Simulation summary

the titanium platinum telluride TiPtTe4 [No. 10] (4 GPa) was studied in PBE+D3(BJ), where its density of states within about 0.2 eV of the Fermi level equals 0.583 states/eV per atom, its spin polarisation near the Fermi level equals 12.74 % and its largest spin moment on one atom equals 0.131 μB. Cd2SeTe2Zn [No. 156] was studied in MS2, where its computed band gap equals 0.43 eV. Within PBEsol, the manganese zinc aluminum telluride MnZnAl4Te8 [No. 5] (+1% biaxial strain parallel to (001), zero out-of-plane strain) is found to have a net moment of 0.36 μB/atom. Within PBE, the aluminum indium nitride Al5InN6 [No. 157] is found to have a lattice constant a of 5.542 Å, a lattice constant c of 5.148 Å, a density of 4.048 g/cm³, a mean distance to the nearest neighbour of 1.920 Å, a shortest distance from Al to its first shell of neighbours of 1.877 Å and a longest distance from Al to its first shell of neighbours of 1.941 Å. ordered InP0.4As0.6 [No. 44] (under biaxial strain of -0.75% in the (010) plane) was studied in r²SCAN, where its computed band gap equals 0.41 eV. As measured, InP0.4As0.6 (alloy, F-43m) has a band gap of 0.79 eV (film, 77 K, photoluminescence). ordered GeS0.5Te0.5 [No. 160] (+1.5% biaxial strain parallel to (10-10), zero out-of-plane strain) was studied in MACE-MPA-0 (machine-learned potential), where its energy relative to the unstrained cell equals 2.421 meV/atom and its mean in-plane stress, positive in tension equals 1.003 GPa. Within optB88-vdW, ordered Ga0.8Al0.2P [No. 160] is found to have a volume of 21.0 Å³/atom. GeHfO8Si2 [No. 156] was studied in PET-OMAD-S (machine-learned potential), where its volume equals 20.7 Å³/atom. Within PBE, a sheet of GeBi2S2Te2 (+3.2% uniaxial strain in its plane, at right angles to a shortest lattice vector) is found to have an energy relative to the unstrained cell of 3.935 meV/atom and a uniaxial stress, positive in tension of 1.836 N/m. ordered GaSe0.25S0.75 [No. 156] was studied in LDA, where its computed smallest direct gap equals 1.142 eV. Within HSEsol, Na3GdBr6 [R3] (+0.75% uniaxial strain along [0001]) is found to have a computed band gap of 5.43 eV. Within PBEsol, Ta2O5 [Cmmm] (-1.6% biaxial strain in the (001) plane) is found to have a computed smallest direct gap of 2.650 eV. In experiments on unstrained Ta2O5 (Amm2), the band gap is 4.0 eV (powder, diffuse reflectance). Within optB88-vdW, the Ni-In-Sn compound Ni3In3Sn2 [No. 25] is found to have a volume of 20.8 Å³/atom. Within RPBE, ordered Ta0.5Nb0.5NiAl2 [No. 8] is found to have a volume of 15.1 Å³/atom. Within PBE, ordered In0.5Al0.5Sb [No. 8] (under biaxial strain of -0.5% in the (100) plane) is found to have a volume of 25.8 Å³/atom. the tungsten rhenium selenide WReSe4 [No. 11] was studied in MS2, where its density of states within about 0.4 eV of the Fermi level equals 0.304 states/eV per atom. InP (indium phosphide) (under biaxial strain of +2.4% in the (110) plane) was studied in GLLB-SC, where its computed smallest direct gap equals 0.739 eV. As measured, unstrained InP (F-43m) has a band gap of 1.35 eV (300 K). Within PBE, ordered ZnSn0.5Si0.5O3 [No. 146] (under biaxial strain of -2.4% in the (0001) plane) is found to have a volume of 10.2 Å³/atom. ordered PbZr0.5Ti0.5O3 [No. 99] was studied in PBEsol+U, where its hole mass (harmonic mean over directions) equals 0.562 m_e. Within r²SCAN, the indium selenide In6Se7 [No. 11] (+1.6% axial strain in the [010] direction) is found to have a longest distance from Se to its first shell of neighbours of 3.151 Å and a mean transverse strain of -0.505 %. FeSn2 [P4/mmm] was studied in MACE-MPA-0 (machine-learned potential), where its shear modulus (Hill average) equals 26.03 GPa, its Young's modulus (Hill average) equals 66.92 GPa, its elastic constant C11 equals 96.50 GPa, its elastic constant C12 equals 39.54 GPa, its elastic constant C13 equals 15.85 GPa and its elastic constant C33 equals 132.7 GPa. the calcium aluminum hafnium oxide CaAl2HfO6 [No. 44] (12 GPa) was studied in GLLB-SC, where its computed band gap equals 7.09 eV. Al2NP [No. 187] was studied in PBE+D3(BJ), where its computed smallest direct gap equals 0.627 eV. Within PBEsol, PPbSeY [No. 123] (with the lattice vectors of YPbPS) (remark: doubtful) is found to have a density of states within about 0.2 eV of the Fermi level of 0.054 states/eV per atom. Within MACE-MPA-0 (machine-learned potential), C2Ge2HfSi3 [No. 8] is found to have a shear modulus (Hill average) of 42.74 GPa, a Young's modulus (Hill average) of 113.0 GPa, a Poisson's ratio (Hill average) of 0.322, a longitudinal speed of sound in a polycrystal of 5.205 km/s, a transverse speed of sound in a polycrystal of 2.668 km/s and an elastic Debye temperature of 361.3 K. Within PBE, the hafnium vanadium oxide HfVO4 [No. 119] is found to have a volume of 12.6 Å³/atom. the hafnium zirconium tungsten carbide HfZr3WC5 [No. 160] (-1.5% axial strain in the [11-20] direction) was studied in PBEsol, where its mean transverse strain equals 0.338 %. Within PBE0@PBE, α-PbO2-type magnesium fluoride is found to have a computed band gap of 10.07 eV. As measured, MgF2 (P42/mnm) has an optical gap of 11.8 eV (single crystal, approximate one-photon absorption edge). ordered Li4Si0.5Ge0.5O4 [No. 38] (-1.6% axial strain in the [010] direction) was studied in HSE06@PBE, where its computed smallest direct gap equals 6.547 eV. AlGa2S3Se3Tl3 [No. 8] was studied in rVV10, where its energy of formation equals -0.40 eV/atom. Within PBEsol, ordered Cd0.5Zn0.5S [No. 156] is found to have a lowest optical phonon at the zone centre (negative if imaginary) of 56.55 cm⁻¹, a mean electronic relative permittivity of 6.180 and a long-wavelength refractive index (mean over directions) of 2.486. the lanthanum manganese oxide La2Mn2O7 [No. 227] (with the lattice vectors of Y2Mn2O7) was studied in SevenNet-l3i5 (machine-learned potential), where its longitudinal speed of sound in a polycrystal equals 7.533 km/s, its transverse speed of sound in a polycrystal equals 3.365 km/s and its elastic Debye temperature equals 499.9 K.